Calculated properties

As2Br3Fe2N3 (space group P1), constrained to the Fe2P2N3Br3 lattice by DFT-LDA → calculated E_g (direct) 0.430 eV
Mo3S4Se2 (space group Cm), biaxial ε_∥ = +3%, (001) plane by HSE06+D3 → calculated E_g (direct) 1.940 eV, strain-induced change in total energy 11.26 meV/atom, half-trace of the in-plane stress tensor (compression negative) 3.029 GPa
scheelite CaO4W by HSE06 hybrid DFT → calculated E_g (direct) 5.594 eV
C (space group C2/m), uniaxial [100] strain of +0.5% by DFT-LDA → calculated E_g (direct) 4.710 eV [lab value: unstrained C (diamond, Fd-3m): smallest direct gap = 7.4 eV (single crystal, 300 K, type IIa, optical)]
ordered ZnPbS0.5Se1.5 (space group P3m1) by M05-2X → calculated E_g (direct) 4.010 eV
C11H24Cl6Ga2Te2 (space group P-1) by DD-RSH-CAM → calculated E_g (direct) 6.814 eV
In2GaP2As (space group Cm) by evGW0@r2SCAN → calculated E_g (direct) 1.258 eV
Cd3S2Te (space group Cm), +4.5% biaxial strain in the (001) plane by GW (G0W0@PBEsol) → calculated E_g (direct) 1.000 eV
Al5As2BNP3 (space group Pm), biaxial ε_∥ = -1%, (100) plane by CAM-B3LYP (remark: doubtful) → calculated E_g (direct) 3.502 eV
BaSi2 (space group P4332), biaxial ε_∥ = +2.4%, (001) plane by evGW@r2SCAN (remark: doubtful) → calculated E_g (direct) 0.301 eV [lab value: BaSi2 (Pnma): smallest direct gap = 1.39 eV (film, 500 nm, 295 K, direct absorption edge from photocurrent spectrum)]
CO (space group Pnma), at a pressure of 0.5 GPa by DD-r2SCANH → calculated E_g (direct) 11.55 eV
C26H8F4N4S2 (space group P21/c), at 1.5 GPa by rVV10 → calculated E_g (direct) 0.268 eV
Br4Na2Zn (space group Cmmm), (001) biaxial strain, ε_∥ = +2%, ε_⊥ = 0 by HSEsol → calculated E_g (direct) 4.344 eV
KClF6 (space group R-3m) by BLYP+D3 → calculated E_g (direct) 2.789 eV
B2NP (space group Pmma) by PBEsol+D3 (remark: doubtful: the gap is so narrow that the bands may be crossed or inverted) → calculated E_g (direct) 0.627 eV
BiCa2O9ScSn2 (space group Cmmm) by MS2 → calculated E_g (direct) 2.784 eV
AgSe2Y (space group P-421m) by PBEsol+SOC → calculated E_g (direct) 0.936 eV
BiBrSe (space group P21/m), constrained to the BiSeCl lattice by HSE06+D3 → calculated E_g (direct) 2.144 eV [lab value: BiBrSe (Pnma): smallest direct gap = 1.54 eV (film, room-temperature photoluminescence peak)]
F6PbRbRh (space group F-43m), at a pressure of 4 GPa by DFT (PBEsol) → calculated E_g (direct) 1.893 eV
CaH3Rb (space group Pm-3m), biaxial ε_∥ = +1.6%, (001) plane by HSE03 → calculated E_g (direct) 4.210 eV, strain-induced change in total energy 2.072 meV/atom, half-trace of the in-plane stress tensor (compression negative) 0.905 GPa
Al2LaLuO6 (space group P4/mmm) by r2SCAN0 → calculated E_g (direct) 6.051 eV
ordered In0.625Ga0.375P0.5As0.5 (space group Cm), biaxial ε_∥ = +1.5%, (010) plane by vdW-DF (remark: doubtful: the gap is so narrow that the bands may be crossed or inverted) → calculated E_g (direct) 0.094 eV
Cd5Mg2Te7 (space group R3m), -2.4% strain along [0001], no Poisson relaxation by SCAN → calculated E_g (direct) 1.349 eV
CSe2 (space group C2/c) by DFT-LDA → calculated E_g (direct) 1.424 eV
O8SnTi3 (space group P2) by DFT-LDA → calculated E_g (direct) 2.401 eV
La4Mg4N4O3S (space group Cm) by PBEsol+D3 → calculated E_g (direct) 0.864 eV
C10H10O4Te2 (space group P-1), at 0.5 GPa by HSE06+D3 → calculated E_g (direct) 3.650 eV, hole conductivity effective mass (directional harmonic mean) 1.139 mₑ
C5H8BrIN2OS (space group P-1) by HLE16 → calculated E_g (direct) 2.450 eV
Al5AsGa2P6 (space group R3m), at a pressure of 1 GPa by r2SCAN+rVV10 → calculated E_g (direct) 2.231 eV
C5FeO5 (space group C2/c), at 1 GPa by DD-PBE0 → calculated E_g (direct) 6.629 eV
cubic I6K2Sn by HSE06 hybrid DFT → calculated E_g (direct) 0.775 eV
PbCl2-type CdF2, biaxial ε_∥ = +3%, (010) plane by BEEF-vdW → calculated E_g (direct) 3.094 eV [lab value: unstrained CdF2 (Fm-3m): smallest direct gap = 8.7 eV]